First-principles data

Q: What does EAM (force field) give for Ta2W2Ti [I4mm]?
A: The lowest optical phonon at the zone centre (negative if imaginary) is 95.18 cm⁻¹.

Task: estimate the TASK result for CGeSc2Ti [P4/mmm].
Answer: density of states within about 0.2 eV of the Fermi level 0.614 states/eV per atom

Q: What does PBEsol give for SrCaAuSb [F-43m] (-0.75% uniaxial strain along [100])?
A: The volume is 27.2 Å³ per atom.

In the lab, TlPbI3 (Cmcm) shows a band gap of 2.17 eV (single crystal, UV-vis-IR absorption spectroscopy).
Q: What does mTASK give for TlPbI3 [R-3]?
A: The calculated band gap is 3.74 eV.

Task: estimate the HSE06 result for Fe2CoPtNi2 [P4mm] (-0.8% biaxial strain in the (110) plane) (remark: doubtful: it relaxed to a cell whose proportions differ from the given one's by over 8%).
Answer: volume 12.6 Å³ per atom

Task: estimate the GFN1-xTB (tight binding) result for CGeSi3 [R3m].
Answer: volume 17.9 Å³ per atom

Q: What does PET-OMat-S (machine-learned potential) give for AuCuHfIn [F-43m]?
A: The formation energy is -0.29 eV per atom.

Task: estimate the PBEsol+DMFT result for Ta5V [P4/mmm].
Answer: largest lasting moment of a d shell in the paramagnet 0.583 μB, largest instantaneous moment of a d shell 1.935 μB and mass enhancement of the quasiparticles 1.151

Task: estimate the PET-OMAD-S (machine-learned potential) result for Ga5InSb6 [P3m1] (remark: without LO-TO splitting).
Answer: highest zone-center phonon 212 cm⁻¹

Task: estimate the HISS result for epsilon-NTi2 [P42/mnm].
Answer: density of states within about 0.4 eV of the Fermi level 0.330 states/eV per atom and highest zone-centre vibration of the computed cell 667.9 cm⁻¹

Task: estimate the DD-RSH-CAM result for O4PdTe [C2/c].
Answer: calculated smallest direct gap 2.771 eV

Task: estimate the r2SCAN+D4 result for Al2SSe2 [Imm2].
Answer: electron effective mass 0.37 electron masses

Q: What does r2SCAN+rVV10 give for Cu2S4V [P-42m]?
A: The density of states within about 0.2 eV of the Fermi level is 0.769 states/eV per atom.

Task: estimate the r2SCAN+D4 result for AlInLa2O6 [R-3].
Answer: volume 12.4 Å³ per atom

Q: What does r²SCAN give for Ba2O5Sc2 [P4/mmm]?
A: The lowest optical phonon at the zone centre (negative if imaginary) is 77.75 cm⁻¹.

In the lab, unstrained CoPt3 (Cu3Au type, Pm-3m) shows an ordered moment of 1.64 μB (for Co, atomically ordered).
Task: estimate the LDA result for L12-ordered CoPt3 (-1.5% (001) biaxial strain).
Answer: density of states within about 0.2 eV of the Fermi level 1.437 states/eV per atom, mean Fermi velocity 3.086 10⁵ m/s, spin polarisation near the Fermi level -40.90 % and largest spin moment on one atom 1.964 μB

When Cu2HgI4 (I-42m) is measured, the volume is 32.45 Å³/atom (diffraction).
Task: estimate the rVV10 result for β-Cu2HgI4 [I-42m].
Answer: volume 33.6 Å³ per atom

Q: What does PBEsol give for NiPtY2 [P4/mmm]?
A: The volume is 19.6 Å³ per atom.

Task: estimate the rVV10 result for ordered CuBr0.5I0.5 [P42cm] (remark: without LO-TO splitting).
Answer: highest zone-center phonon 288 cm⁻¹

As measured, CV (Fm-3m) has a band gap of 0 eV (NaCl type, a metal, no gap).
Task: estimate the r2SCAN-L result for rocksalt CV.
Answer: calculated band gap 0.00 eV

Task: estimate the HSE06 result for Ge2TaTi2V [P-4m2].
Answer: volume 15.8 Å³ per atom

Task: estimate the MACE-MPA-0 (machine-learned potential) result for InKSTe [Cc] (in the AgInSTe lattice).
Answer: lowest optical phonon at the zone centre (negative if imaginary) 44.32 cm⁻¹

Q: What does HSE06 give for Ba4GeS7SeSn [P1] (remark: doubtful)?
A: The hole mass (harmonic mean over directions) is 0.658 m_e.

Task: estimate the PBEsol result for AgCu3Pt2 [P4/mmm].
Answer: bulk modulus 190 GPa